Compound  Symmetry  System  Functional  Remark  Result  expt.
IrTaCa  P4/nmm, tetragonal  on the lattice of CaHfIr  HSE03+SOC  -  calculated band gap 0.00 eV  -
CaSrBa$_2$O$_4$  P2/m, monoclinic  +3.6% shear strain between [100] and [010]  WC  -  calculated band gap 2.25 eV  -
Mg$_4$SO$_3$  Amm2, orthorhombic  -  r²SCAN  -  mean electronic relative permittivity 3.180; long-wavelength refractive index (mean over directions) 1.783  -
stannite SnCdCu$_2$Te$_4$  -  +1.6% uniaxial strain along [001]  PBEsol  -  volume 29.5 Å³ per atom  -
HfZrCo2Cd  C2  -  PBEsol+DMFT  -  calculated band gap 0.00 eV  -
CuZrHf  P4/mmm, tetragonal  on the lattice of HfTiCu  HSE12+SOC  -  density of states within about 0.2 eV of the Fermi level 0.335 states/eV per atom  -
CaBaN$_{12}$  Pm, monoclinic  -  SCAN+rVV10  doubtful  hole mass (harmonic mean over directions) 4.091 m_e  -
Pb2Se3  R-3m  -  HSE06  -  calculated band gap 0.00 eV  -
CrTa$_5$  P4/mmm, tetragonal  -  MACE-MPA-0 (machine-learned potential)  -  shear modulus (Hill average) 55.74 GPa; Young's modulus (Hill average) 154.3 GPa; elastic constant C11 319.6 GPa; elastic constant C12 196.7 GPa; elastic constant C13 169.5 GPa; elastic constant C33 296.9 GPa  -
BaSnZnSb2  Cmc21  at 3 GPa  HSE03  -  density of states within about 0.2 eV of the Fermi level 0.123 states/eV per atom  -
lithium hydride (LiH)  R3m, rhombohedral  -3% biaxial strain in the (0001) plane  r²SCAN  -  static permittivity 11.5  unstrained LiH (Fm-3m): static permittivity = 12.9
RuLaBa$_2$O$_6$  R$\bar{3}$, rhombohedral  +2% uniaxial strain along [11-20], other dimensions held  HSE06  not the ground state  net moment 0.30 μB per atom  -
BiTlAu$_2$Cl$_6$  R$\bar{3}$, rhombohedral  -  MACE-MPA-0 (machine-learned potential)  -  volume 33.2 Å³ per atom  -
Ru$_2$LaSiAs  I4mm, tetragonal  at 6 GPa  r²SCAN  -  calculated band gap 0.00 eV  -
Ba2Al3Sn  Pmm2  on the lattice of Ba2Ga3Sn  PBEsol  -  resistivity at 300 K 151.0 μΩ cm  -
SrBa$_4$O$_5$  I4/m, tetragonal  -  PBEsol  -  calculated band gap 1.98 eV  -
Co$_2$SbAsS$_2$  P2$_1$, monoclinic  -  LDA  -  volume 14.7 Å³ per atom  -
Ag$_4$LiBr$_5$  I4/m, tetragonal  -  PBEsol  without LO-TO splitting  top optical phonon 184 cm⁻¹  -
tetragonal zircon bismuth orthovanadate  I4$_1$/amd, tetragonal  +0.8% biaxial strain in the (001) plane  LDA  -  energy relative to the unstrained cell 1.092 meV/atom; mean in-plane stress, positive in tension 1.528 GPa  -
Sr3La3P3Te2Se  Cm  -  r²SCAN  -  density 4.859 g/cm³; mean distance to the nearest neighbour 3.066 Å; lattice constant a 7.692 Å; lattice constant b 13.32 Å; lattice constant c 7.816 Å; β of the conventional cell 109.1 °  -
TlPbRbBr$_6$  P312, trigonal  -  r2SCAN+rVV10  -  hole mass (harmonic mean over directions) 2.872 m_e  -
AlPd$_2$Pt  I4/mcm, tetragonal  -  r²SCAN  -  volume 14.6 Å³ per atom  -
GaCl2I  P-1  at 1 GPa  r2SCAN+D3(BJ)  -  volume 29.6 Å³ per atom  -
PtNi$_3$Fe$_2$  P4/mmm, tetragonal  -  LDA  doubtful: it includes the strain energy of another functional's geometry  energy of formation -0.01 eV per atom  -